[PBE0] orthorhombic ErFeO3 (space group #62) (remark: 4f levels left out): calculated E_g = 4.4 eV [measured: ErFeO3 (Pnma): band gap 2.1 eV (nanostructure)]
[HSE06+D3] pyrite-type RhSe2 (space group #205): calculated E_g = 0.0 eV [measured: RhSe2 (IrSe2 structure, Pnma): optical gap 0.6 eV (polycrystal, n-type)]